{"formula": "Ni8Zn", "sg": "I4/mmm", "case": "+2% uniaxial strain along [110], other dimensions held", "xc": "HSE06", "net moment [μB per atom]": 0.6}
{"formula": "L12 PtNi3", "sg": "Pm-3m", "xc": "r2SCAN", "net moment [μB per atom]": 0.7, "experiment": "saturation moment per atom = 0.415 μB (Cu3Au type, 0 K, ordered state)"}
{"formula": "MnAlGe (manganese aluminum germanide)", "sg": "Pmmn", "case": "all spins aligned parallel", "xc": "LDA", "net moment [μB per atom]": 0.5, "experiment": "MnAlGe (P4/nmm): net moment = 0.567 μB/atom (extrapolated to 0 K, by magnetisation measurements, on a single crystal)"}
{"formula": "MnNi2Li", "sg": "Fm-3m", "case": "with the lattice vectors of MnPd2Li", "xc": "PBEsol+SOC", "net moment [μB per atom]": 1.1}
{"formula": "HfFe6Ir", "sg": "P4/mmm", "case": "on the lattice of VFe6Ir", "xc": "WC", "net moment [μB per atom]": 1.6}
{"formula": "Rb2CuCrCl6", "sg": "P-3m1", "case": "↑↑↓", "xc": "PBEsol", "net moment [μB per atom]": 0.1}
{"formula": "BaFeSeO6", "sg": "C2", "case": "spins up-down-up-down", "xc": "r2SCAN", "net moment [μB per atom]": 0.0}
{"formula": "B2 TiAu", "sg": "Pm-3m", "xc": "MS0", "remark": "doubtful", "net moment [μB per atom]": 0.6}
{"formula": "Co3Ni", "sg": "P-6m2", "case": "(0001)-plane biaxial strain: +1%, cell clamped out of plane", "xc": "PBEsol+SOC", "net moment [μB per atom]": 1.4}
{"formula": "Y8Fe", "sg": "P-62m", "xc": "LDA", "net moment [μB per atom]": 0.1}
{"formula": "Co2Pt2Cu3", "sg": "C2/m", "case": "(001) biaxial strain, ε = +1.5%", "xc": "HSE03", "net moment [μB per atom]": 0.7}
{"formula": "CaCrBr6", "sg": "R-3", "xc": "HSE06", "net moment [μB per atom]": 0.2}
{"formula": "Cr3GaTiSe8", "sg": "R3m", "case": "all spins aligned parallel", "xc": "HSE06", "net moment [μB per atom]": 0.7}
{"formula": "GdPdGa", "sg": "P-62m", "xc": "PBEsol", "net moment [μB per atom]": 2.4}
{"formula": "FeCo2Ga", "sg": "Fm-3m", "xc": "r2SCAN+rVV10", "net moment [μB per atom]": 1.3, "experiment": "saturation moment per atom = 1.29 μB"}
{"formula": "Fe2Rh5Cu", "sg": "I4/mmm", "xc": "r2SCAN", "net moment [μB per atom]": 0.0}
{"formula": "IrF4 (iridium tetrafluoride)", "sg": "Fdd2", "case": "at a pressure of 7.5 GPa", "xc": "SCAN+rVV10", "net moment [μB per atom]": 0.2}
{"formula": "CoNi2Cu2", "sg": "Imm2", "case": "with the lattice vectors of RuNi2Cu2", "xc": "PBEsol", "net moment [μB per atom]": 0.5}
{"formula": "Co3Ni4", "sg": "I4/mmm", "xc": "MS-B86bl", "net moment [μB per atom]": 1.1}
{"formula": "FeVAs2O8F2", "sg": "P-1", "xc": "r2SCAN", "net moment [μB per atom]": 0.4}
{"formula": "Hf2TiVO8", "sg": "Pmm2", "case": "at a pressure of 1.5 GPa", "xc": "HSE06", "net moment [μB per atom]": 0.1}
{"formula": "trirutile nickel tantalate", "xc": "r2SCAN", "net moment [μB per atom]": 0.2}
{"formula": "SrEuAg4Sn4", "sg": "P4mm", "xc": "r2SCAN", "net moment [μB per atom]": 0.7}
{"formula": "Ti3Cu7", "sg": "C2/m", "case": "with the lattice vectors of Ti3Al7", "xc": "r2SCAN", "net moment [μB per atom]": 0.4}
{"formula": "TaRuCoAl", "sg": "Pmmm", "xc": "AM05", "net moment [μB per atom]": 0.1}
{"formula": "VCrIr6", "sg": "P4/mmm", "xc": "r2SCAN", "net moment [μB per atom]": 0.2}
{"formula": "Tl2LiMnH6", "sg": "P-3m1", "xc": "r2SCAN+SOC", "net moment [μB per atom]": 0.2}
{"formula": "WIr2Co", "sg": "I4/mmm", "xc": "rVV10+SOC", "net moment [μB per atom]": 0.3}
{"formula": "Ta3Nb2CrC6", "sg": "P3m1", "xc": "LDA", "net moment [μB per atom]": 0.1}
{"formula": "Ta2Re2STe7", "sg": "P3m1", "xc": "rVV10", "net moment [μB per atom]": 0.0}
{"formula": "LaMn2Si2N", "sg": "Cmmm", "case": "-1% uniaxial strain along [100]", "xc": "TM", "net moment [μB per atom]": 0.0}
{"formula": "VPtSe2Te2", "sg": "Cm", "case": "spins 120° spiral", "xc": "rVV10", "net moment [μB per atom]": 0.0}